{"compound": "In6NP2As3", "space_group": "P3m1", "system": "+2% biaxial strain in the (0001) plane, other dimensions held", "method": "GFN1-xTB (tight binding)", "strain energy per atom [meV per atom]": 7.781, "average of the two in-plane principal stresses (tension taken as positive) [GPa]": 2.371}
{"compound": "trigonal Ga2PN", "space_group": "P3m1", "method": "DFT (PBEsol)", "volume [Å^3/atom]": 15.5}
{"compound": "α-SnS", "method": "PBEsol on HSE06 bands with spin–orbit coupling", "orientation-averaged electron mobility at room temperature [cm²/Vs]": 207.1, "mean electron mobility in the plane of strain at room temperature [cm²/Vs]": 182.2, "μ_e,⊥(300 K) along the strain-plane normal [cm²/Vs]": 257.1, "hole mobility at room temperature averaged over x, y and z [cm²/Vs]": 36.16, "average hole mobility in the strained plane at room temperature [cm²/Vs]": 28.37, "mobility of holes along the normal to the strained plane at room temperature [cm²/Vs]": 51.74, "experiment": "electron mobility 13 cm²/(V s) (orthorhombic), hole mobility 90 cm²/(V s) (orthorhombic, distorted NaCl, 300 K)"}
{"compound": "TiSnPtS6", "space_group": "P3m1", "system": "on the lattice of HfSnPtS6", "method": "HSE06+D3(BJ)", "computed E_g (direct) [eV]": 0.991}
{"compound": "rhombohedral Ba4N2HBr", "space_group": "R-3m", "method": "DFT (LDA)", "enthalpy of formation [eV/atom]": -1.14}
{"compound": "monoclinic Ge3SiO8", "space_group": "P2/m", "method": "DFT (LDA)", "volume [Å^3/atom]": 8.9}
{"compound": "orthorhombic sodium lead bromide Na2PbBr4", "space_group": "Cmmm", "method": "r²SCAN+D3(BJ)", "enthalpy of formation [eV/atom]": -1.65}
{"compound": "monoclinic intermetallic Au5In", "space_group": "C2/m", "method": "DFT (PBEsol)", "mean density of states in a window of roughly ±0.2 eV centred on E_F [states/eV per atom]": 0.300, "G_H [GPa]": 18.27, "aggregate Young's modulus Y (VRH) [GPa]": 52.71, "ν_H": 0.442, "longitudinal acoustic velocity (polycrystalline average) [km/s]": 3.196, "transverse acoustic velocity v_T in polycrystalline form [km/s]": 1.028}
{"compound": "cubic scandium cobalt carbide ScCo3C", "space_group": "Pm-3m", "method": "hybrid DFT (HSE06)", "mean density of states in a window of roughly ±0.2 eV centred on E_F [states/eV per atom]": 0.043}
{"compound": "monoclinic RbHS", "space_group": "P21/m", "method": "RS-DDH", "computed E_g (direct) [eV]": 5.820}
{"compound": "cubic barium gallium bismuth oxide Ba2GaBiO6", "space_group": "Fm-3m", "method": "hybrid DFT (HSE06)", "enthalpy of formation [eV/atom]": -2.01}
{"compound": "cubic lithium tantalum osmium silicide LiTaOsSi", "space_group": "F-43m", "method": "hybrid DFT (HSE06)", "computed E_g (direct) [eV]": 2.363}
{"compound": "orthorhombic intermetallic Mo2PtCu", "space_group": "Pmm2", "method": "BEEF-vdW", "enthalpy of formation [eV/atom]": -0.03}
{"compound": "GaAl3PAs3", "space_group": "P3m1", "method": "B3PW91", "computed E_g (direct) [eV]": 2.508}
{"compound": "MnP-type PdSi", "space_group": "Pnma", "method": "DFT (PBEsol)", "volume [Å^3/atom]": 14.5, "experiment": "volume 14.65 Å³/atom (diffraction)"}
{"compound": "trigonal Nb4S3Se5", "space_group": "P3m1", "system": "+2.4% uniaxial strain along [1-100], other dimensions held", "method": "rVV10", "remark": "without LO-TO splitting", "ω_max(Γ) [1/cm]": 337}
{"compound": "AlBiSe", "space_group": "P21/m", "system": "+2.4% uniaxial strain along [010], other dimensions held", "method": "DFT (LDA)", "strain energy per atom [meV per atom]": 3.564, "σ_uniaxial (tensile > 0) [GPa]": 1.685}
{"compound": "tetragonal intermetallic Ta3CrMo2", "space_group": "P4/mmm", "system": "on the lattice of Ta3WMo2", "method": "DFT (r2SCAN)", "mean density of states in a window of roughly ±0.2 eV centred on E_F [states/eV per atom]": 0.899}
{"compound": "monoclinic zirconium titanium oxide ZrTiO4", "space_group": "C2", "method": "evGW0@PBEsol", "computed E_g (direct) [eV]": 5.383, "experiment": "ZrTiO4 (alloy, Pbcn): band gap 3.65 eV (diffuse reflectance at room temperature)"}
{"compound": "rhombohedral Ti2Si5C7", "space_group": "R3m", "method": "DFT (r2SCAN)", "remark": "without LO-TO splitting", "ω_max(Γ) [1/cm]": 905}
{"compound": "rhombohedral zinc hafnium arsenide ZnHfAs2", "space_group": "R-3m", "method": "hybrid DFT (HSE06)", "volume [Å^3/atom]": 19.8}
{"compound": "orthorhombic calcium cadmium oxide Ca3CdO4", "space_group": "Pmmm", "system": "-1% biaxial strain in the (001) plane", "method": "DFT (r2SCAN)", "remark": "without LO-TO splitting", "ω_max(Γ) [1/cm]": 469}
{"compound": "rhombohedral Cd3BeSTe3", "space_group": "R3m", "method": "PBEsol+U", "volume [Å^3/atom]": 28.7}
{"compound": "orthorhombic intermetallic V2Co3", "space_group": "Immm", "system": "at 12 GPa", "method": "PET-OMAD-S (machine-learned potential)", "lowest optical phonon frequency at Γ (imaginary shown as negative) [1/cm]": 121.3}
{"compound": "monoclinic SiGe", "space_group": "P21", "system": "-2% uniaxial strain along [100]", "method": "hybrid DFT (HSE06)", "computed E_g [eV]": 1.34, "experiment": "Si0.5Ge0.5 (alloy, amorphous): optical gap 1.45 eV (film, hydrogenated a-Si,Ge:H, about 50 at.% Ge, glow discharge, Tauc plot)"}
{"compound": "orthorhombic intermetallic IrPtAl2", "space_group": "Cmmm", "method": "HSEsol", "computed E_g [eV]": 0.00}
{"compound": "tetragonal lead tin sulfide Pb3SnS4", "space_group": "P4/mmm", "method": "PET-OMat-S (machine-learned potential)", "lowest optical phonon frequency at Γ (imaginary shown as negative) [1/cm]": -81.14}
{"compound": "orthorhombic scandium titanium nitride ScTi2N3", "space_group": "Immm", "method": "hybrid DFT (HSE06)", "computed E_g [eV]": 0.00}
{"compound": "Li4HgP2", "space_group": "R-3m", "method": "hybrid DFT (HSE06)", "computed E_g (direct) [eV]": 2.164}
{"compound": "tetragonal tin lead silicide Sn2PbSi5", "space_group": "P-42m", "method": "DFT (LDA)", "lowest optical phonon frequency at Γ (imaginary shown as negative) [1/cm]": 59.05}
{"compound": "orthorhombic intermetallic Re2CoSn3", "space_group": "Cmmm", "system": "on the lattice of Mn2CoSn3", "method": "hybrid DFT (HSE06)", "remark": "doubtful: the cells may be in different spin or electronic states, so their differences needn't come from the stated change", "mean density of states in a window of roughly ±0.2 eV centred on E_F [states/eV per atom]": 0.418}
{"compound": "ZrO2", "space_group": "P42/nmc", "method": "SCAN+rVV10", "computed E_g [eV]": 4.57, "experiment": "band gap 5.8 eV (tetragonal)"}